First-principles data

1. MnGaGe (P4/nmm), +2% biaxial strain in the (001) plane: GGA-PBEsol lattice constant a 3.970 Å, lattice constant c 5.696 Å, density 7.300 g/cm³, mean distance to the nearest neighbour 2.498 Å, shortest distance from Mn to its first shell of neighbours 2.518 Å, longest distance from Mn to its first shell of neighbours 2.807 Å [experiment: unstrained MnGaGe (P4/nmm): a = 3.966, c = 5.885 Å]
2. NiCo6Ag (P4/mmm): MACE-MPA-0 (machine-learned potential) volume 11.8 Å³/atom
3. ZrTaAl (P6_3/mmc): EAM (force field) bulk modulus 111 GPa
4. wurtzite ZnTe (P63mc), -2.4% biaxial strain in the (10-10) plane, other dimensions held: HSE electron effective mass 0.20 m_e [experiment: unstrained ZnTe (cubic, F-43m): electron mass 0.122 m_e]
5. CuNCO (Cmcm), P = 8 GPa: TASK electron effective mass 0.57 m_e
6. Hf3Ti2In3 (Immm): MACE-MPA-0 (machine-learned potential) bulk modulus 108 GPa
7. ZrNb2SiC4 (P3m1): MS-PBEl density of states within about 0.2 eV of the Fermi level 0.190 states/eV per atom
8. Sc4Ni6SnGe3 (Pm), P = 3 GPa: r²SCAN volume 14.9 Å³/atom
9. PtAg3 (I4/mmm): SOGGA formation energy 0.03 eV/atom
10. MgZnO2 (Cm), (001)-plane biaxial strain: -0.8%: GGA-PBEsol electron effective mass 0.26 m_e
11. FeIr2Al4 (I4/mmm): vdW-DF calculated band gap 0.00 eV
12. Hf2TiV2Se10 (P-3m1): LDA orbital moment of the most magnetic element -0.004 μB, Poisson's ratio (Hill average) 0.195